DFT results

According to r2SCAN meta-GGA, Y3NbO7 (Cmmm) (at 5 GPa) has an a-axis length of 7.258 Å, a lattice parameter b of 10.41 Å, a lattice parameter c of 3.796 Å, a calculated density of 5.459 g cm⁻³, a mean nearest-neighbour (NN) spacing of 2.074 Å and a d_min(Nb–first shell) of 1.898 Å.
At the MEAM (force field) level, Co7Pd3 (P3m1) (uniaxial strain ∥ [1-100]: -0.5%) shows an average volume per atom of 12.3 Å^3/atom.
According to SCAN, Ge2VSbTe5 (P3m1) (remark: doubtful: it includes the strain energy of another functional's geometry) has an E_f of -0.14 eV atom⁻¹.
At the SevenNet-l3i5 (machine-learned potential) level, RuNiAl2 (P4mm) (+1% uniaxial strain along [001]) shows an average volume per atom of 13.0 Å^3/atom.
At the DFT (PBE) level, SnGe3C4 (P3m1) (on the lattice of SnSi3C4) shows a calculated smallest valence-to-conduction band gap at the same k-point of 3.171 eV.
At the r2SCAN+rVV10 level, MoReS4 (P-3m1) shows a density of states within about 0.4 eV of the Fermi energy of 0.433 states/eV per atom.
According to DFT (PBEsol), InAuO (P4/mmm) (remark: without LO-TO splitting) has an ω_max(Γ) of 271 cm-1.
At the DFT (PBEsol) level, Ag3SI (R3) shows a frequency of the lowest Γ-point optical mode (negative values denote imaginary frequencies) of 48.88 cm-1.
Experiment gives SiC (R3m) a volume of 10.33 Å³/atom (diffraction). According to DFT (PBEsol), SiC (Pmma) has an average volume per atom of 10.7 Å^3/atom.
At the PET-OMAD-S (machine-learned potential) level, Si2GeO6 (C2) (uniaxial strain ∥ [100]: -1.5%) shows a strain energy of 0.564 meV per atom and a uniaxial stress (tension positive) of -0.910 GPa.
According to GFN1-xTB (tight binding), tungsten triselenide (P4/ncc) (remark: doubtful: it relaxed to a cell whose proportions differ from the given one's by over 8%) has an average volume per atom of 26.1 Å^3/atom.
At the SevenNet-0 (machine-learned potential) level, Zn2SnGeO6 (R3) shows a Voigt–Reuss–Hill shear modulus of 74.88 GPa, a VRH-averaged elastic modulus E of 197.7 GPa, an elastic modulus C11 of 312.9 GPa, an elastic modulus C12 of 153.6 GPa, an elastic modulus C13 of 118.6 GPa and an elastic modulus C33 of 257.6 GPa.
According to HSE06@PBE, SnZnO2 (P4mm) has a calculated smallest valence-to-conduction band gap at the same k-point of 2.528 eV.
According to DFT (PBEsol), SrRu2As2 (I4/mmm) (uniaxial strain ∥ [100]: -3%) has a density of states within about 0.2 eV of the Fermi energy of 0.376 states/eV per atom, a strain energy of 7.946 meV per atom and a uniaxial stress (tension positive) of -4.052 GPa.
At the revPBE level, a sheet of Ti2S3Se (+2% uniaxial strain along a shortest lattice vector, other dimensions held) shows a calculated band-gap energy of 0.53 eV.
According to DFT-LDA, B2 CaCd (Pm-3m) has a density of states within about 0.2 eV of the Fermi energy of 0.647 states/eV per atom and a ⟨vF⟩ of 6.883 10⁵ m/s.